Computed values

Crystal, Symmetry, System, Theory, Remark, Result, lab value
Pd, Fm-3m, "Zn substituting for Pd, 1 in 27", DFT-r2SCAN, doubtful, electronic density of states near the Fermi level (within about 0.4 eV) 1.351 states/eV per atom, -
GaSb, P3m1, "Ge substituting for Ga, 1 in 18", DFT-PBE, doubtful: it includes the strain energy of another functional's geometry, ΔE_sub 0.69 eV, -
Pd2Ni2GeSi3, Pm, "Ge_i^0, periodic cell with 32 atoms", DFT-r2SCAN, -, electronic density of states near the Fermi level (within about 0.4 eV) 0.311 states/eV per atom, -
CdHgSb2S4Cl2, Pmn21, -, LAK, -, theoretical Eg 1.91 eV, -
C16 Zr2Ni, I4/mcm, "Ag_Ni, 25% Ag substitution", DFT-PBE, -, "lattice constant a 6.614 angstrom; lattice parameter c 5.271 angstrom; ⟨dNN⟩ (dopant site, 10-fold coordination) 2.834 angstrom; relative change in mean atomic volume 4.143 %", -
Pt3TeSe5, P31m, "Fe substituting for Pt, 1 in 9", rev-vdW-DF2, -, ΔE_sub 0.34 eV, -
Sn2PtS3Se3, Cm, "atomically thin sheet, thickness 1 layer", r²SCAN+rVV10, doubtful, electron affinity χ 4.68 eV, -
CdHg3Te4, Pmm2, "neutral Te interstitial, 32-atom cell, from the pure elements", DFT-PBEsol, doubtful, E_form 1.31 eV, -
zirconium dioxide, Ccce, "(110) biaxial strain, ε∥ = +1.5%", DFT-PBE, -, lattice constant a 5.069 angstrom; length of lattice vector b 5.200 angstrom; lattice parameter c 5.359 angstrom, -
molybdenum(VI) oxide-II, P21/m, "atomically thin sheet, number of layers: 2", rVV10, -, effective mass of electrons 0.67 m_e, -
GaInP2, C2/m, "Se substituting for P, 1 in 18", DFT-r2SCAN, -, electronic density of states near the Fermi level (within about 0.4 eV) 0.396 states/eV per atom, -
cesium tin triiodide, R-3m, -, DFT-PBEsol, -, mean atomic volume 46.1 Å3/atom, "CsSnI3 (Pnma): volume = 43.59 Å³/atom (300 K, diffraction)"
ordered InP0.4As0.6, R3m, "(11-20)-oriented surface, slab thickness = 8.6 Å", rVV10, -, electron affinity χ 4.31 eV, -
ordered W0.6Mo0.4, Fmmm, "(010)-oriented surface, slab thickness = 4.5 Å", optB88-vdW, -, electron work function 4.85 eV, -
chalcopyrite zinc tin phosphide, -, -, MACE-MPA-0+D3(BJ) (machine-learned potential), -, formation energy -0.17 eV atom⁻¹, formation enthalpy = -86.6 kJ/mol
monoclinic HfO2, P21/c, "neutral Hf vacancy, 24-atom cell", DFT-PBE, -, average outward displacement of the defect's nearest neighbors 0.187 angstrom; maximum host-atom displacement 0.329 angstrom, -
cadmium antimonide, Pbca, "(001)-oriented surface, slab thickness = 8.7 Å", DFT-r2SCAN, -, E_vac − E_VBM 4.66 eV, -
intermetallic Hf3Zr4Sn, Pmm2, "V_Hf^0 (site 3 of 3), 32-atom simulation cell, with respect to the elemental phases", DFT-PBE, -, E_form 2.55 eV, -
zinc metagermanate, Ibam, -, MACE-MPA-0 (machine-learned potential), -, formation energy -1.70 eV atom⁻¹, -
hafnium zirconium sulfide Hf2ZrS6, C2/m, "atomically thin sheet, number of layers: 2", optB88-vdW, -, electron affinity χ 5.63 eV, -
Rb3TaO8, I-42m, "neutral O vacancy (site 1 of 2), 24-atom cell", DFT-r2SCAN, -, theoretical widest band gap in the vicinity of the Fermi level 3.692 eV; theoretical energy gap between occupied and unoccupied states 3.692 eV, -
rock-salt ScN, Fm-3m, "(001) surface, 9.0 Å film", DFT-PBEsol, -, surface formation energy 1.46 J/m², -
lithium vanadium oxyfluoride, C2/m, "(110)-oriented surface, slab thickness = 7.9 Å", DFT-r2SCAN, -, mean distance to the closest neighbouring atom 1.910 angstrom; slab thickness between the outermost nuclei 7.340 angstrom; minimum interatomic distance 1.791 angstrom, -
Si3CGe2, P3m1, -, DFT-PBE, -, electronic density of states near the Fermi level (within about 0.2 eV) 0.132 states/eV per atom, -